[r²SCAN] Hf6GeAs2 (P31m), neutral As vacancy, 27-atom cell: density of states within about 0.4 eV of the Fermi level = 0.484 states/eV per atom
[r²SCAN] Au3Cu (R-3m): volume = 16.2 Å³/atom; vs measured: Au3Cu (Pm-3m): volume = 17.07 Å³/atom (diffraction)
[r²SCAN] (010)-oriented TaRhP surface (Pnma), 5.6 Å film: work function = 4.60 eV
[PBEsol] La3Pt2Cu4, (001)-oriented film, about 8 Å thick ({10-11} on the underlying hexagonal axes), with Ni for the outermost Cu: work function = 3.02 eV